1. CaPtCd2 (space group No. 63): DFT (r2SCAN) volume 22.2 Å³/atom
2. NaCrH4 (space group P21/c): DFT (r2SCAN) volume 9.6 Å³/atom
3. Cs2Fe2O3Se (space group No. 187): DFT (r2SCAN) volume 23.8 Å³/atom
4. La8Ni4Br7 (space group No. 12): DFT (r2SCAN) volume 27.8 Å³/atom; vs experiment: volume 27.15 Å³/atom (293 K, diffraction)
5. iron trifluoride (space group No. 148): hybrid DFT (HSE06) volume 16.2 Å³/atom; vs experiment: FeF3 (R-3c): volume 12.98 Å³/atom (diffraction)
6. Na2PdAs2 (space group No. 63): DFT (r2SCAN) volume 22.8 Å³/atom
7. AcMnAsO (space group No. 129): DFT (r2SCAN) volume 20.7 Å³/atom
8. KYTe2 (space group No. 166): hybrid DFT (HSE06) volume 35.7 Å³/atom
9. ordered Cs0.5Na1.5O (space group No. 166): rev-vdW-DF2 volume 18.7 Å³/atom
10. CsHgAs (space group No. 63): DFT-PBE volume 41.9 Å³/atom
11. TiMnCu (space group No. 129): DFT (r2SCAN) volume 14.3 Å³/atom
12. V2O5 (space group C2/m): r²SCAN+rVV10 volume 13.0 Å³/atom; vs experiment: V2O5 (Pmmn): volume 12.65 Å³/atom (diffraction)
13. NaPSeS2 (space group No. 4): DFT (r2SCAN) volume 25.3 Å³/atom
14. K2PdBr4Cl2 (space group No. 139): r²SCAN+rVV10 volume 27.9 Å³/atom
15. Sr2NiSeO6 (space group Fm-3m): DFT (r2SCAN) volume 11.4 Å³/atom
16. Mg2PdF6 (space group No. 162): r²SCAN+rVV10 volume 12.2 Å³/atom
17. Gd2In (space group No. 194): r²SCAN+rVV10 volume 28.4 Å³/atom; vs experiment: volume 28.57 Å³/atom (diffraction)
18. titanium(III) oxyfluoride (space group No. 31): r²SCAN+U volume 11.7 Å³/atom
19. elpasolite Cs2NaScF6: r²SCAN+rVV10 volume 16.7 Å³/atom
20. Co7O8 (space group No. 119): r²SCAN+U volume 12.2 Å³/atom
21. MgMn3Fe3SiP3 (space group No. 187): DFT-PBE volume 12.2 Å³/atom
22. Ag2PdBr6 (space group No. 162): r²SCAN+rVV10 volume 28.0 Å³/atom
23. HfMoSi (space group Pnma), no spin: DFT-PBE volume 16.6 Å³/atom
24. TiPtSi (space group P-62m): DFT (r2SCAN) volume 14.8 Å³/atom